DFT results

Compound, Space group, Case, expt., Method, Remark, Theoretical smallest direct gap [eV]
Pb2CdAs2, Cmc21, +4.5% shear strain between [100] and [001], -, PBE0@PBE, -, 1.292
ordered Hf0.75Zr0.25O2, P4/mmm, -, -, rev-vdW-DF2, -, 3.482
Cl1 F1 Pb1, P6_3/mmc, -0.5% [0001] uniaxial strain, "unstrained Cl1 F1 Pb1 (P4/nmm): band gap 5.2 eV (single crystal, reflection spectroscopy)", HSE06, -, 4.627
wolframite-type scandium tantalate, -, -, -, vdW-DF-cx, -, 4.123
B4 zinc oxide, -, -1.5% [11-20] uniaxial strain, "unstrained ZnO (wurtzite, P63mc): band gap 3.2 eV", PBE+D3, -, 0.923
ordered Hg0.2Mg0.8S, R3m, -, -, PBEsol, -, 1.288
HfO2, P42/nmc, -3% biaxial strain in the (110) plane, unstrained HfO2 (phase not stated): smallest direct gap 5.9 eV, GW (G0W0@PBE), -, 6.111
Mg1 O3 Zn2, Cmc2_1, [010]–[100] shear strain: +3%, "Mg1 O3 Zn2 (alloy, P63mc): band gap 3.99 eV (film, optical transmission)", LDA+U, -, 2.181
InAlSb2, Cm, -, -, PBE0@PBE, -, 1.737
Ba1 H2 Te2 Ti1, Pmm2, -, -, HSE06, -, 0.685
ordered In0.5Al0.5P0.5Sb0.5, Pmm2, "uniaxial ε_[001] = -3%, ε⊥ = 0", -, PBE, -, 0.455
As2 Cu3 I2 Ta1, Cmm2, -, -, r²SCAN, -, 0.978
ordered YSc0.5In0.25Ga0.25N2, Cm, -2.4% biaxial strain parallel to (001), -, r²SCAN, -, 1.174
ordered Cd0.5Zn0.5O, P3m1, "under biaxial strain of +4.5% in the (0001) plane, other dimensions fixed", -, PBE, doubtful: the gap is so narrow that the bands may be crossed or inverted, 0.064
Cd2 Mg1 Te3, P3m1, -2.4% [11-20] uniaxial strain, -, HSE06@PBE, -, 1.724
high quartz (silica), -, -, "SiO2 (P42/mnm): optical gap 8.75 eV (single crystal, 290 K, optical absorption threshold)", HSE06, -, 7.573
Na2MgSe2, Ibam, +2.4% uniaxial strain along [001], -, LDA, -, 2.069
lithium bromide, P6_3/mmc, -2% biaxial strain parallel to (10-10), unstrained LiBr (Fm-3m): band gap 7.6 eV, GLLB-SC, -, 8.336
ordered Ga0.5Al0.5Sb, P-4m2, -, -, HSE06@PBE, -, 0.919
MoSeTe, -, sheet, -, r²SCAN, -, 1.307
ordered Cd0.5Zn0.5S0.5Se0.5, P3m1, -, "Cd0.5Zn0.5S0.5Se0.5 (wurtzite, P63mc): band gap 2.45 eV (film, 300 K, optical transmission)", HSE06@PBE, -, 2.154
cubic calcium zirconate, -, -, -, HSE06, -, 5.326
Hg3 O6 S1, P3_121, +1.2% biaxial strain parallel to (0001), -, LDA, -, 0.684
Ba2 O6 Sn1 Ti1, P4/mmm, "under biaxial strain of +3% in the (001) plane, other dimensions fixed", -, r²SCAN, -, 2.321
cadmium fluoride, P4_2/mnm, -, CdF2 (Fm-3m): smallest direct gap 8.7 eV, PBE0@PBE, -, 5.653
ordered In0.5Ga0.5S, R3m, -, -, PBE, -, 0.935
Cd1 O4 Sn3, Cm, lattice fixed to that of Sn3GeO4, -, rev-vdW-DF2, -, 1.078
rock-salt NaBr, Fm-3m, -, band gap 7.1 eV, GW (G0W0@PBE), -, 6.557
GeSi5, Pmma, -, -, HSEsol, -, 1.269
Ge1 N2 O1 Si1, Cc, +3% biaxial strain parallel to (010), -, SCAN, -, 3.727
ordered Sr0.5Ca0.5ZrO3, P4/mmm, -, -, LAK, -, 4.370
ordered Ge0.5Si0.5O2, Cmmm, +3% biaxial strain parallel to (001), -, GW (G0W0@PBEsol), -, 5.132